Computed values

Mg2Be17 in R-3m by r2SCAN+rVV10 => B$_{0}$ 103 GPa
rhombohedral Sb$_{2}$TeI in #166 by r2SCAN+rVV10 => B$_{0}$ 25 GPa
Gd2TiO5 in Pnma by r2SCAN+U => B$_{0}$ 142 GPa
rhombohedral MgZnO$_{2}$ in #166 by r2SCAN+rVV10 => B$_{0}$ 183 GPa
monoclinic CsBiO$_{2}$ in #15 by r2SCAN => B$_{0}$ 23 GPa
orthorhombic Y$_{4}$ZnTe$_{3}$ in #63 by r2SCAN+rVV10 => B$_{0}$ 64 GPa
hexagonal ThAg$_{2}$ in #191 by r2SCAN => B$_{0}$ 90 GPa
Rh7Sb in Fm-3m by r2SCAN => B$_{0}$ 253 GPa
LuIn2 in Cmmm by r2SCAN => B$_{0}$ 64 GPa
tetragonal TaP (tantalum monophosphide) in #109 by r2SCAN => B$_{0}$ 215 GPa [observed: bulk modulus = 225 GPa (synchrotron XRD in a diamond anvil cell)]
monoclinic LiSi$_{2}$As$_{3}$ in #9 by r2SCAN+rVV10 => B$_{0}$ 61 GPa
tetragonal NbIr in #123 by r2SCAN => B$_{0}$ 276 GPa [observed: bulk modulus = 301 GPa (CuAu type)]
MgO in F-43m by r2SCAN => B$_{0}$ 126 GPa [observed: MgO (Fm-3m): bulk modulus = 162.8 GPa (single crystal, adiabatic, ultrasonic)]
cubic BaAg$_{7}$Cl$_{12}$ in #204 by r2SCAN+rVV10 => B$_{0}$ 49 GPa
rhombohedral La$_{2}$Al$_{17}$ in #166 by r2SCAN => B$_{0}$ 81 GPa
tetragonal GdCdPb$_{2}$ in #123 by r2SCAN => B$_{0}$ 57 GPa